DFT results

## SiGeO2S2 (space group #65)
MACE-MPA-0 (machine-learned potential) results
remark: without LO-TO splitting
highest Γ-point phonon frequency: 751 1/cm

## ZrCdAu6Se6 (space group #146)
PET-MAD-S 1.6 (machine-learned potential) results
E_form: -0.33 eV/atom

## Ni11Ge2Te4 (space group #99), at 2 GPa
rVV10 results
cell volume per atom: 15.6 Å³/atom

## antiperovskite Lu3InN (space group Pm-3m)
DFT (LDA) results
mean density of states in a window of roughly ±0.2 eV centred on E_F: 0.345 states/eV per atom

## CrAs (space group Pnma)
SevenNet-0 (machine-learned potential) results
cell volume per atom: 16.0 Å³/atom
lab value: volume = 15.57 Å³/atom (diffraction)

## Pb2HfZrO6 (space group R3m), +1.2% biaxial strain in the (11-20) plane
vdW-DF-cx results
remark: doubtful
hole eff. mass (directional harmonic avg.): 1.019 mₑ

## SnHfS4 (space group #65), +0.75% biaxial strain in the (001) plane
MACE-MPA-0 (machine-learned potential) results
E_strain: 0.791 meV atom⁻¹
average of the two in-plane principal stresses (tension taken as positive): 0.721 GPa

## Pt2La3 (space group #148)
DFT (PBEsol) results
computed bandgap: 0.00 eV

## Ag2Cu2Al (space group Immm), +2.4% biaxial strain in the (100) plane
EAM (force field) results
E_strain: 9.534 meV atom⁻¹
average of the two in-plane principal stresses (tension taken as positive): 4.070 GPa

## SnZrS2Se2 (space group #5), -1.5% uniaxial strain along [010]
DFT (PBEsol) results
remark: doubtful: it relaxed to a cell whose proportions differ from the given one's by over 8%
computed bandgap: 0.97 eV

## MgCu2-type Fe2Sc
DFT (PBE) results
remark: doubtful: it includes the strain energy of another functional's geometry
E_form: -0.24 eV/atom

## WSe2, sheet, on the lattice of WS2
DFT (PBEsol) results
valence band maximum below the vacuum level: 5.01 eV

## InBPAs (space group #17)
DFT (PBEsol) results
cell volume per atom: 18.7 Å³/atom

## Zr3HfSe8 (space group #121)
DFT (PBEsol) results
unit-cell parameter a: 6.491 angstrom
cell parameter along the c axis: 13.30 angstrom
ρ: 6.425 g/cc
mean nearest-neighbour (NN) spacing: 2.634 angstrom

## SnTi2Pb3O9 (space group #8)
DFT (PBE) results
remark: without LO-TO splitting
highest Γ-point phonon frequency: 797 1/cm

## Sn2CdMgO6 (space group #146)
MACE-MPA-0 (machine-learned potential) results
remark: without LO-TO splitting
highest Γ-point phonon frequency: 601 1/cm